formula	space group	system	method	remark	result	expt.
ZnGa2GeN4	No. 121	-	PET-OMat-S (machine-learned potential)	-	formation energy -0.38 eV per atom	-
CaCoCu2	R3m	-	DFT (r2SCAN)	-	mass density 5.139 g/cc; ⟨dNN⟩ 2.512 Å; lattice constant a 4.118 Å; c-axis lattice parameter 14.92 Å; average distance from the Co site to its 7 nearest neighbors 2.499 Å	-
Ga3AlN2P2	No. 38	-	PBEsol+D3	-	calculated electronic band gap 0.00 eV	-
Cs3TlF4	No. 160	(0001) biaxial strain, ε = +2%	DFT (r2SCAN)	-	energy relative to the unstrained structure 2.020 meV atom⁻¹; average in-plane stress (tensile positive) 0.603 GPa	-
V6Mo3MnCr2	Cmmm	+2.4% uniaxial strain along [010], other dimensions held	DFT-PBEsol	-	calculated electronic band gap 0.00 eV	-
Mg6InAl	No. 38	-	hybrid DFT (HSE06)	-	Voigt–Reuss–Hill shear modulus 15.43 GPa; VRH Young's modulus 41.29 GPa; isotropic Poisson ratio (VRH) 0.338; longitudinal wave speed cL in a polycrystal 4.814 km/s; transverse acoustic velocity vT in polycrystalline form 2.381 km/s; θD^el 284.2 K	-
Zn2Si2P2SbAs	P1	-	PBEsol+D3(BJ)	-	hole conductivity effective mass (directional harmonic mean) 0.180 m_e	-
SrAgZnGe2	No. 119	-	PET-OMat-S (machine-learned potential)	-	formation energy -0.38 eV per atom	-
TiCo2Al3	P4/mmm	-	DFT (LDA)	-	density of states N(E) averaged over approximately EF ± 0.4 eV 0.625 states/eV per atom	-
TiW3B4	Pmm2	-	DFT-PBEsol	-	θD^el 626.4 K	-
RhPdZnAl	No. 99	cell parameters taken from RhPdZnGa	DFT (r2SCAN)	-	density of states N(E) averaged over approximately EF ± 0.2 eV 0.284 states/eV per atom; average Fermi velocity 6.354 10⁵ m/s; orientationally averaged unscreened plasma frequency 5.441 eV; in-plane Drude plasma frequency 5.823 eV; unscreened plasma frequency along c 4.582 eV; orientation-averaged ρλ product 14.04 10⁻¹⁶ Ω m²	-
FrAlTe2	P63/mmc	-	DFT (r2SCAN)	-	hole conductivity effective mass (directional harmonic mean) 0.503 m_e	-
chalcopyrite CuInSe2	I-42d	-1.6% uniaxial strain along [110]	DFT-PBEsol	-	volume per atom 23.9 Å^3/atom	unstrained CuInSe2 (I-42d): volume = 24.24 Å³/atom (diffraction)
TlAlMo2O8	No. 164	cell parameters taken from CsAlMo2O8	DFT-PBEsol	-	calculated minimum direct band gap 3.948 eV	-
rock salt InN	No. 225	(110)-plane biaxial strain: -2.4%, cell clamped out of plane	SOGGA	-	calculated minimum direct band gap 1.238 eV	unstrained InN (P63mc): band gap = 0.7 eV (photoluminescence)
InGa3PSb3	P3m1	-	GAM	-	formation energy -0.07 eV per atom	-
MnFeInGa	No. 47	(010)-plane biaxial strain: -3%, cell clamped out of plane	hybrid DFT (HSE06)	without LO-TO splitting	ω_max(Γ) 235 cm⁻¹	-
MgHfF6	No. 148	cell parameters taken from MgTiF6	hybrid DFT (HSE06)	-	frequency of the lowest Γ-point optical mode (negative values denote imaginary frequencies) 76.47 cm⁻¹	-
Ca4Pd	Pm-3m	-	PET-OMat-S (machine-learned potential)	-	frequency of the lowest Γ-point optical mode (negative values denote imaginary frequencies) 57.99 cm⁻¹	-
Mn2CoZn	No. 99	(100)-plane biaxial strain: +1.5%, cell clamped out of plane	PBEsol+DMFT	-	long-time d-shell moment in the paramagnet (maximum over sites) 3.590 Bohr magnetons; largest unscreened (instantaneous) d-shell local moment 3.716 Bohr magnetons	-
HfTi4S10	No. 12	(001) biaxial strain, ε = +0.8%	hybrid DFT (HSE06)	-	calculated electronic band gap 0.84 eV	-
CaLaPd2As2	No. 164	[11-20] axis strained by +3.6%, remaining dimensions unchanged	DFT (r2SCAN)	-	frequency of the lowest Γ-point optical mode (negative values denote imaginary frequencies) 61.91 cm⁻¹	-
ScTiSi	No. 129	-	DFT-PBEsol	without LO-TO splitting	ω_max(Γ) 327 cm⁻¹	-
KRbMg2Bi2	No. 99	-	mTASK	-	calculated electronic band gap 2.83 eV	-
Pt3GeSi2	No. 8	-	DFT-PBEsol	doubtful: it relaxed to a cell whose proportions differ from the given one's by over 8%	orientation-averaged ρλ product 10.84 10⁻¹⁶ Ω m²; resistivity–mean free path product in the basal plane 9.434 10⁻¹⁶ Ω m²; ρλ product along [001] 15.45 10⁻¹⁶ Ω m²; isotropic Poisson ratio (VRH) 0.417; longitudinal wave speed cL in a polycrystal 3.740 km/s; transverse acoustic velocity vT in polycrystalline form 1.409 km/s	-
NiAs-type ScTe	-	-2% [1-100] uniaxial strain	AM05	-	density of states N(E) averaged over approximately EF ± 0.2 eV 0.830 states/eV per atom; average Fermi velocity 3.052 10⁵ m/s	-
Al5P3Sb2	No. 160	(10-10) biaxial strain, ε = -3%	DFT-PBEsol	-	energy relative to the unstrained structure 18.03 meV atom⁻¹; average in-plane stress (tensile positive) -4.137 GPa	-
SrMgSi	No. 131	-	DFT (r2SCAN)	-	mass density 2.582 g/cc; ⟨dNN⟩ 3.081 Å; lattice constant a 5.029 Å; c-axis lattice parameter 7.118 Å; average distance from the Mg site to its 4 nearest neighbors 3.081 Å	-
InGa2Al2As5	No. 44	cell parameters taken from InGa2Al2P5	DFT (LDA)	-	calculated minimum direct band gap 1.078 eV	-
Ba2TlTaO6	Fm-3m	-	BEEF-vdW	-	formation energy -2.49 eV per atom	-
Ca2Zn2SeTe3	Cm	-	PET-MAD-S 1.6 (machine-learned potential)	-	volume per atom 29.8 Å^3/atom	-
Ca3S2Te	No. 164	(0001) biaxial strain, ε = -1.5%	DFT (r2SCAN)	-	calculated minimum direct band gap 2.342 eV	-